DFT results

At the DFT-PBE level, Hg2SeTe (R3m) (remark: doubtful) shows a Hill-averaged shear modulus GH of 12.04 GPa, an aggregate Young's modulus Y (VRH) of 32.60 GPa, a single-crystal elastic constant C11 of 56.94 GPa, a single-crystal elastic constant C12 of 29.21 GPa, a single-crystal elastic constant C13 of 24.76 GPa and a single-crystal elastic constant C33 of 63.44 GPa.

At the Tersoff (force field) level, wurtzite carborundum (-2.25% uniaxial deformation along [11-20], cell otherwise fixed) shows an energy relative to the unstrained structure of 8.150 meV atom⁻¹ and a tension-positive uniaxial stress of -11.33 GPa.

At the DFT-PBEsol level, Ag6TeSe5 (P3m1) ([0001] axis strained uniaxially by +1.5%) shows a calculated band gap of 0.00 eV.

According to PET-MAD-S 1.6 (machine-learned potential), CuPt-ordered In2SbAs has an atomic volume of 31.6 A^3/atom.

At the GW (G0W0 from PBEsol) level, SnSiO4 (Cmmm) (biaxially strained by -2% in the (001) plane) shows a calculated Eg (direct) of 4.569 eV.

At the hybrid DFT (HSE06) level, CuTe2I (P21/c) (shear strain of +4.5% between the [001] and [010] directions) shows a calculated Eg (direct) of 1.603 eV. Experiment gives unstrained CuTe2I (P21/c) an optical gap of 1.2 eV (single crystal, 298 K, spectral reflectance).

According to DFT (r2SCAN), Ba2YAg3O6 (P4/mmm) (remark: doubtful) has a D(E) averaged from about 0.4 eV below to about 0.4 eV above EF of 0.109 states/eV per atom.

At the mBJ level, ScInAlN3 (P3m1) shows a calculated Eg (direct) of 3.184 eV.

At the GLLB-SC level, HfZr2SiO8 (I-4) (remark: doubtful) shows a direction-averaged hole mass mh (harmonic mean) of 2.826 m_e.

At the DFT-PBE level, TaNbV2O10 (Amm2) (biaxially strained by +1% in the (001) plane) shows an atomic volume of 16.1 A^3/atom.

According to rVV10, TaMo2SnSe3S5 (P3m1) has a D(E) averaged from about 0.4 eV below to about 0.4 eV above EF of 0.333 states/eV per atom.

At the DFT-PBE level, ScBN2 (P3m1) (pressure: 5 GPa) shows a calculated Eg (direct) of 2.019 eV.

At the DFT-PBE level, cubic perovskite lead hafnium oxide (remark: without LO-TO splitting) shows a maximum zone-center phonon frequency (no LO-TO splitting) of 546 cm⁻¹.

At the WC level, In3GaO6 (R3) shows a calculated Eg (direct) of 1.425 eV.

At the DFT-PBEsol level, MgCdSSe (Pmm2) shows a formation energy per atom of -0.94 eV/atom.

At the PBE0@PBE level, Ba2CdO3 (C2/c) shows a calculated band gap of 4.32 eV.

At the DFT-PBEsol level, BaScGeH (P-6m2) shows a formation energy per atom of -0.60 eV/atom.

At the optB88-vdW level, NbW3Se6Te2 (Pm) (-1.6% uniaxial strain along [010]) shows an energy relative to the unstrained structure of 2.801 meV atom⁻¹ and a tension-positive uniaxial stress of -2.401 GPa.

At the GLLB-SC level, CdZn3S4 (P3m1) (shear strain of +6.75% between the [0001] and [11-20] directions) shows a direction-averaged hole mass mh (harmonic mean) of 0.697 m_e.

At the DFT-PBEsol level, ZrIr6Ge3Si3 (P-6m2) shows an atomic volume of 15.2 A^3/atom.

At the MACE-MPA-0 (machine-learned potential) level, Al4GeO8 (C2/m) shows an atomic volume of 10.2 A^3/atom.

According to DFT (r2SCAN), Fe2AsSb (Amm2) has a D(E) averaged from about 0.4 eV below to about 0.4 eV above EF of 0.748 states/eV per atom, a degree of spin polarisation around EF of -37.07 % and a maximum local spin moment of 2.141 μB.

According to PET-OMat-S (machine-learned potential), WMnZn (Ama2) has a Hill-averaged shear modulus GH of 78.02 GPa and an aggregate Young's modulus Y (VRH) of 205.6 GPa.

At the DFT-PBE level, WVSTe3 (P3m1) (remark: doubtful) shows a D(E) averaged from about 0.2 eV below to about 0.2 eV above EF of 0.137 states/eV per atom and a degree of spin polarisation around EF of -41.14 %.

At the DFT-PBE level, a sheet of Ge3S2Se4 (remark: doubtful) shows a work function Φ of 5.82 eV.

At the mBJ level, GaAlN2O8 (C2) (biaxially strained by +0.8% in the (001) plane) shows a calculated band gap of 6.86 eV.

According to DFT-PBEsol, CsCl-type ruthenium monoaluminide ([110] axis strained uniaxially by +1.2%) (remark: without LO-TO splitting) has a maximum zone-center phonon frequency (no LO-TO splitting) of 328 cm⁻¹.

At the PW91 level, a sheet of W2S3Se shows a calculated Eg (direct) of 1.731 eV.

According to DFT-PBEsol, O3-NaScO2 (biaxially strained by +3% in the (0001) plane) has an atomic volume of 12.2 A^3/atom. When unstrained NaScO2 (R-3m) is measured, the volume is 11.77 Å³/atom (diffraction).

According to DFT-PBE, ZrN (P63/mmc) has a ρ of 7.205 g/cm^3, a nearest-neighbor distance averaged over all atoms of 2.299 angstrom, a lattice parameter a of 3.192 angstrom, a c lattice constant of 5.495 angstrom and a Zr-site bond length averaged over the 6 nearest neighbours of 2.299 angstrom. Experimentally, ZrN (cubic, Fm-3m) has a density of 7.35 g/cm³ (theoretical density).

According to DFT (LDA), SnReSe4 (P-3m1) has a magnetization M of 0.13 μB/atom.

At the DFT-PBEsol level, TaNb2C3 (Cm) (constrained to the TaNb2N3 lattice) shows a D(E) averaged from about 0.2 eV below to about 0.2 eV above EF of 0.723 states/eV per atom.